Calculated properties

Formula & Symmetry & System & Functional & Result & experiment \\
\hline
YRuO3 & Pnma & - & r2SCAN & largest local moment 0.58 μB; volume magnetization μ$_{0M}$ 0.00 T; E(lowest non-FM order) − E(FM) -9 meV per magnetic atom & ordered moment 0.33 μB (for Ru, 1.7 K, neutron powder diffraction) \\
Ta$_3$Fe$_8$Ga & P3m1 & - & PBEsol+DMFT at 600 K with a fixed double counting & share of the density of states projected onto magnetic ions at the poorer gap edge in dynamical mean-field theory (0 if there is no gap or a wide band sets it) 0.00 %; site-averaged persistent magnetic moment μ_Fe in DMFT 0.76 μB & - \\
Cu$_2$CdSnTe$_2$S$_2$ & C2 & - & r²SCAN+rVV10 & mass per unit volume 5.62 g/cm3; energy relative to competing phases 38 meV/atom; atomization energy per atom 3.37 eV per atom & - \\
La$_3$ZnO$_6$ & Cmc2$_1$ & - & r2SCAN & largest local moment 0.46 μB; volume magnetization μ$_{0M}$ 0.07 T; modulus of the electron spin polarization P(E$_F$) 96 %; E(lowest non-FM order) − E(FM) 4 meV per magnetic atom & - \\
BaCo2Ge2 & I4/mmm & - & PBEsol & bulk modulus K 74 GPa & - \\
Zr$_3$Ir & I$\bar{4}$2m & - & r2SCAN & largest local moment 0.14 μB; volume magnetization μ$_{0M}$ 0.03 T; modulus of the electron spin polarization P(E$_F$) 8 %; E(lowest non-FM order) − E(FM) 5 meV per magnetic atom & - \\
Zn2Co3O8 & P63mc & - & r2SCAN & mass per unit volume 5.70 g/cm3; energy relative to competing phases 47 meV/atom; atomization energy per atom 4.36 eV per atom & - \\
GeMoO4 & I41md & - & r²SCAN0 & average volume per atom 10 Å³/atom & - \\
herzenbergite (SnS) & - & (100) face & r²SCAN+rVV10 & specific surface energy 0.3 J m⁻² & - \\
NaMgRhH$_6$ & F$\bar{4}$3m & - & the RPA on a reaction (on r²SCAN's orbitals) & reaction energy for H$_2$ release in the random phase approximation 0.36 eV per molecule & - \\
CdNi$_2$TeO$_6$ & R3 & - & r²SCAN+U & E$_{form}$ -1.3 eV per atom & - \\
Zr2MoIn & Fm-3m & - & r2SCAN & bulk modulus K 134 GPa & - \\